Crystal  Symmetry  System  measured  Functional  Remark  Result
TiSiC2  P3m1  -3% uniaxial strain along [0001]  -  DFT-LDA  -  calculated smallest direct gap 1.040 eV
Rb2KTeH  P4/mmm  +1% uniaxial strain along [100]  -  r2SCAN+D3(BJ)-ATM  -  volume 33.1 Å³ per atom
Mg₄Pd₃In  P4/mmm  in the unit cell of Mg₄Ag₃In  -  r2SCAN meta-GGA  -  mean distance to the nearest neighbour 2.867 Å; mean distance from the Pd site to its first shell of neighbours 2.981 Å
Nb₂Ta₂CN₂  Imm2  -  -  HSE03  -  calculated band gap 0.00 eV
Cu₂Co₂PtNi  P4/mmm  -  -  HSE06 hybrid DFT  doubtful  volume 12.9 Å³ per atom
Cd₃ZnS₃Te  Pm  (010) plane strained biaxially by +1%, remaining dimensions unchanged  -  HSE06 hybrid DFT  -  calculated band gap 1.58 eV
ScZrSnN  P-3m1  -  -  HSE06 hybrid DFT  -  lowest optical phonon at the zone centre (negative if imaginary) 65.19 cm⁻¹
Ba₂Sr₂Zn₄Si₃Ge  I4mm  -  -  HSE06 hybrid DFT  -  formation energy -0.41 eV per atom
Cu₂ZnSiO₄  C2/m  -  -  HSE06 hybrid DFT  -  calculated band gap 2.61 eV
CrNi₂Ag  P4/mmm  pressurized to 2.5 GPa  -  DFT-LDA  -  density of states within about 0.2 eV of the Fermi level 0.877 states/eV per atom; mean Fermi velocity 3.378 10⁵ m/s
Mg₃Cd₂O₅  R-3m  -  -  r2SCAN meta-GGA  -  volume 10.8 Å³ per atom
ZrTi₂PtO  I4/mcm  -  -  WC  -  calculated band gap 0.00 eV
ZrMoS3Te  P3m1  -  -  r2SCAN+D3(BJ)  doubtful: two programs disagree under rVV10  density of states within about 0.2 eV of the Fermi level 0.344 states/eV per atom; largest spin moment on one atom 0.326 μB
ScAgGa  P-6m2  -  -  DFT (PBEsol)  -  bulk modulus 96 GPa
BaAuZn2Ga  Imm2  at 2 GPa  -  r2SCAN+SOC  -  calculated band gap 0.00 eV
Mg₄TaNbN₆  Cm  +2.4% equibiaxial strain in (100)  -  DFT (PBEsol)  -  lowest optical phonon at the zone centre (negative if imaginary) 149.1 cm⁻¹; mean electronic relative permittivity 5.532; long-wavelength refractive index (mean over directions) 2.352
La₂CP₃  Imm2  -  -  DFT (PBEsol)  -  density of states within about 0.2 eV of the Fermi level 0.314 states/eV per atom
Ga₅P₄Sb  I-4m2  -  -  r2SCAN meta-GGA  -  volume 21.8 Å³ per atom
Sn₂CGe  P6₃mc  -3.6% equibiaxial strain in (10-10)  -  DFT (PBEsol)  -  lowest optical phonon at the zone centre (negative if imaginary) 29.16 cm⁻¹
Zr₃Sn  P6₃/mmc  -  -  HSE06 hybrid DFT  without LO-TO splitting  highest zone-center phonon frequency 208 cm⁻¹
LiGaSi  P6₃/mmc  -  -  DFT (PBEsol)  -  lowest optical phonon at the zone centre (negative if imaginary) -163.6 cm⁻¹
CH₂P₄  P1  -  -  rVV10  without LO-TO splitting  highest zone-center phonon frequency 3057 cm⁻¹
TlPbGaCl6  P3  -  -  MGGAC  -  calculated smallest direct gap 4.200 eV
CsKRb₂Li₄Te₄  I4mm  -0.75% equibiaxial strain in (001)  -  DFT (PBEsol)  -  calculated band gap 2.30 eV
CdGa4P4Se  R3m  -0.5% uniaxial strain along [0001]  -  HSE06 hybrid DFT  -  calculated band gap 2.16 eV
HfNbRuN₃  P312  -  -  PBEsol+SOC  -  density of states within about 0.4 eV of the Fermi level 0.555 states/eV per atom
In₂S₃  C2/m  -  In2S3 (beta, I41/amd): highest zone-centre phonon 368 cm⁻¹ (300 K, Raman)  rVV10  without LO-TO splitting  highest zone-center phonon frequency 340 cm⁻¹
Cu2CdSiS4  Pmn21  +1.5% uniaxial strain along [010]  unstrained Cu2CdSiS4 (orthorhombic, Pmn21): band gap 2.45 eV  DFT (PBEsol)  -  calculated smallest direct gap 1.067 eV
Ba₂ScO₃  Immm  uniaxial [001] strain of +1.5%, laterally clamped  -  MACE-MPA-0 (machine-learned potential)  -  energy relative to the unstrained cell 1.812 meV/atom; uniaxial stress, positive in tension 1.945 GPa
Nb₂ReZn  P4/mmm  -  -  DFT (PBEsol)  -  lowest optical phonon at the zone centre (negative if imaginary) 138.4 cm⁻¹
Ba₃SrBr₄I₄  I4mm  -  -  optB86b-vdW  doubtful: it includes the strain energy of another functional's geometry  formation energy -2.37 eV per atom
V2Al3Zn3  C222  -  -  r2SCAN meta-GGA  doubtful  elastic Debye temperature 495.3 K